DFT results

Calculations on a thin film exposing the (10-10) face of ruthenium monoboride (thickness: approx. 12 Å) with HSEsol yield a calculated band gap of 0.00 eV. With PBEsol, we obtain for a thin film exposing the (10-10) face of dihafnium silicide (thickness ≈ 12 Å, Zr substituted for the outermost Hf) a calculated band gap of 0.00 eV. With LDA, we obtain for a (100)-oriented surface of RuMnCaGe2 [I-4m2, #119] (t_film = 8.0 Å) a calculated band gap of 0.00 eV. With HSE06, we obtain for Ba2TiRuO6 [Fm-3m] a calculated band gap of 0.00 eV. Calculations on a (001)-oriented surface of BiAlS2 [P2/c, #13] (t_film = 11.8 Å) with rev-vdW-DF2 yield a calculated band gap of 0.00 eV. With MS-B86bl, we obtain for a (001)-oriented surface of Zr2Hf2C3 [P-1, #2] (t_film = 16.8 Å) a calculated band gap of 0.00 eV. Calculations on a thin film exposing the (11-20) face of ZnPt2Ge2 (approximately 9 Å thick, indexed in the ordered unit cell, with Ni on the outermost Pt sites) with HISS yield a calculated band gap of 0.00 eV. With HSE12s, we obtain for a (0001)-oriented surface of Zn4AgAu2 [R-3m, #166] (t_film = 6.9 Å) a calculated band gap of 0.00 eV. With rVV10, we obtain for KZnP [P63/mmc] a calculated band gap of 0.74 eV. With PBEsol, we obtain for ordered RbNaCdTe1.5Se0.5 [Pm, #6] a calculated band gap of 1.38 eV. With r2SCAN-L, we obtain for FeTaB4 [P6/mmm, #191] a calculated band gap of 0.00 eV. In experiments on bulk ZnSe (zincblende, F-43m), the band gap is 2.7 eV (298 K). Calculations on a (100)-oriented surface of zinc(II) selenide [P4_2/mnm, #136] (t_film = 10.3 Å) with r2SCAN yield a calculated band gap of 2.34 eV. Calculations on a (10-10)-oriented surface of CdPb2Se3 [P-3m1, #164] (t_film = 10.9 Å) with HSE06 yield a calculated band gap of 1.37 eV. With HSE06, we obtain for Ni4Pt2Pd2Co [Imm2, #44] a calculated band gap of 0.00 eV. With vdW-DF-cx, we obtain for a (110)-oriented surface of AlNiPdTi [F-43m, #216] (t_film = 10.6 Å) a calculated band gap of 0.00 eV. Calculations on a (10-10)-oriented surface of Zn2CdSe3 [P31m, #157] (t_film = 12.2 Å) with HSE12s+SOC yield a calculated band gap of 2.51 eV. With r2SCAN, we obtain for Ni2Zr3Si4 [C2/m, #12] a calculated band gap of 0.00 eV. With HSE03, we obtain for the (100) surface of Sc2MoGa5 [I4mm] (15.3 Å film) a calculated band gap of 0.00 eV. As measured, InSe (P-6m2) has an optical gap of 1.9 eV (film, 2 layers, 300 K, photoluminescence). Calculations on a two-dimensional crystal of ε-indium monoselenide (2-layer) with HSE06@PBE yield a calculated band gap of 1.71 eV. Calculations on a two-dimensional crystal of ordered SnS0.5Se1.5 [R-3m, #166] (layer number N = 1) with HSE06+D3 yield a calculated band gap of 1.56 eV. In the lab, bulk CuWO4 (triclinic, wolframite-related, P-1) shows a band gap of 2.3 eV (300 K, optical absorption). With HSEsol, we obtain for a (010)-oriented surface of monoclinic wolframite-type copper(II) tungstate (t_film = 5.5 Å) (remark: not the ground state) a calculated band gap of 2.62 eV. Calculations on a (101)-oriented surface of SnCaS2 [P4/nmm, #129] (t_film = 7.6 Å) with revTPSS yield a calculated band gap of 1.42 eV. Calculations on the (11-20) surface of Zr4AsN2S [P-6m2] (8.4 Å film) with HSE06 yield a calculated band gap of 0.00 eV. Calculations on IrCa3O6 [R-3, #148] with LDA (remark: doubtful: the cells may be in different spin or electronic states, so their differences needn't come from the stated change) yield a calculated band gap of 0.00 eV.